Computed values

Q: What does r2SCAN meta-GGA give for Al5P4Sb in R3m (+0.75% uniaxial strain along [0001])?
A: The computed band gap is 0.18 eV.

Task: estimate the vdW-DF result for orthorhombic WSiO4 in #47 (50% unlike-species pairs, Pmm2 ordering).
Answer: electronic density of states near the Fermi level (within about 0.4 eV) 0.347 states/eV per atom

Task: estimate the PET-MAD-S 1.6 (machine-learned potential) result for orthorhombic ordered InP0.4Sb0.6 in #71 (+3.38% [100]/[001] shear strain).
Answer: E_strained − E_unstrained 3.421 meV per atom and σ_shear 1.299 GPa

In experiments on Ca2AsI (R-3m), the volume is 31.10 Å³/atom (diffraction).
Task: estimate the AM05 result for trigonal Ca2AsI in #156.
Answer: cell volume per atom 33.8 A^3/atom

Task: estimate the r2SCAN meta-GGA result for NiNb2O6 in Cmmm (remark: not the ground state).
Answer: maximum local spin moment 1.655 Bohr magnetons

Q: What does r2SCAN meta-GGA give for zircon-type BVO (+2.4% equibiaxial strain in (001), other strain components zero)?
A: The directional harmonic mean hole mass ⟨1/mh*⟩⁻¹ is 0.916 m₀, the E_strained − E_unstrained is 10.93 meV per atom and the mean in-plane normal stress in the tension-positive convention is 5.065 GPa.

Task: estimate the r2SCAN meta-GGA result for CuCoRhF6 in P312 (remark: doubtful: the run may have ended in a false, metastable or unconverged electronic or spin state).
Answer: E_f -1.75 eV atom⁻¹

Task: estimate the DFT (PBEsol) result for tetragonal Sr2Ag2MgO2Se2 in #139.
Answer: E_f -1.71 eV atom⁻¹

Q: What does HSE06 hybrid DFT give for Fr2TeCl6 in Fm-3m (+2.4% biaxial strain in the (110) plane)?
A: The computed Eg^dir is 3.741 eV and the 50th-percentile optical transition energy is 8.928 eV.

Task: estimate the PBE0-1/3 result for Mg2AuInS4 in I-42m (+2% biaxial strain in the (001) plane).
Answer: computed band gap 3.45 eV

Q: What does RPA@r²SCAN give for monoclinic SnTa2Se4 (tin tantalum selenide) in #12 (remark: doubtful: it includes the strain energy of another functional's geometry)?
A: The E_f is -0.73 eV atom⁻¹.

Task: estimate the mBEEF result for tetragonal intermetallic Fe6Co2PdNi in #99.
Answer: electronic density of states near the Fermi level (within about 0.2 eV) 0.450 states/eV per atom, spin polarization near the Fermi level -44.11 % and maximum local spin moment 3.146 Bohr magnetons